Computed values

Nb6AuIn (Pm-3) | r²SCAN | ΔE_f -0.1 eV atom⁻¹
ScHTe (P6_3/mmc, #194) | r²SCAN | ΔE_f -1.0 eV atom⁻¹
YGa2 (P6/mmm) | r²SCAN | ΔE_f -0.8 eV atom⁻¹ [experimental value: formation enthalpy = -204.3 kJ/mol (powder, high-temperature direct synthesis calorimetry)]
titanium silicide (Ti2Si) (I4/mcm, #140) | r²SCAN | ΔE_f -0.7 eV atom⁻¹
Nb2PS (Imm2, #44) | r²SCAN | ΔE_f -1.1 eV atom⁻¹
ordered In0.5Al0.5N (Pna2_1, #33) | r²SCAN | ΔE_f -0.9 eV atom⁻¹
Ti5SnN (C2/m) | r²SCAN | ΔE_f -0.8 eV atom⁻¹
Sc-Zr-V-Os compound ScZrVOs3 (P4mm, #99) | r²SCAN | ΔE_f -0.5 eV atom⁻¹
alpha-CuGaO2 | r²SCAN | ΔE_f -1.5 eV atom⁻¹
γ′-TiNi3 | r²SCAN | ΔE_f -0.4 eV atom⁻¹ [experimental value: TiNi3 (hexagonal, P63/mmc): formation enthalpy = -33.5 kcal/mol (298 K)]
Al2CO (Pna2_1, #33) | r²SCAN+rVV10 | ΔE_f -1.4 eV atom⁻¹
ordered CaCd0.5Zn0.5ZrTiO6 (P4_2, #77) | MS2 | ΔE_f -2.9 eV atom⁻¹
Zr2Ta2SiB6 (P-6m2, #187) | r²SCAN | ΔE_f -0.9 eV atom⁻¹
W6RuC7 (R3m) | r²SCAN | ΔE_f 0.0 eV atom⁻¹
hexagonal ZrO | r²SCAN | ΔE_f -2.9 eV atom⁻¹
ordered Mg1.5Zn1.5InNS3 (Pca2_1, #29) | r²SCAN | ΔE_f -1.0 eV atom⁻¹